Calculated properties

HSE06 hybrid DFT gives the tetragonal BaMgAsF (100) surface (#129) (thickness t = 10.9 Å) an ionization energy of 4.09 eV. HSE06 hybrid DFT gives the monoclinic SrHOBr (010) surface (#12) (thickness t = 4.2 Å) an ionization energy of 7.09 eV. DFT (PBEsol) gives the orthorhombic ordered MgS₀.₅Se₀.₅ (100) surface (#59) (thickness t = 7.5 Å) an ionization energy of 5.19 eV. BEEF-vdW gives the tetragonal Fr₂RbNbTe₄ (100) surface (#121) (thickness t = 13.8 Å) (remark: doubtful: the cells may differ in a second way, such as a distortion that only some of them made, so their differences needn't come from the stated change) an ionization energy of 4.96 eV. Experiment gives GaS (P63/mmc) an ionisation energy of 6.5 eV (ultraviolet photoemission in ultrahigh vacuum). mTASK predicts that the orthorhombic GaS (100) surface (#58) (thickness t = 10.4 Å) has an ionization energy of 5.79 eV. HSE06 hybrid DFT gives the rhombohedral Ga₄AlAs₄Sb (112̄0) surface (#160) (thickness t = 8.1 Å) an ionization energy of 5.33 eV. r2SCAN meta-GGA gives a 2D slab of GeBiSbTe₄ an ionization energy of 5.14 eV. r2SCAN meta-GGA predicts that a 2D slab of trigonal Li₂PdBr₆ (#162) (3-layer) has an ionization energy of 7.36 eV.